Calculated properties

triclinic C16H8N2 in P-1 / r²SCAN+D3(BJ) / volume 10.1 Å³/atom [experimental value: volume 10.40 Å³/atom (293 K, diffraction)]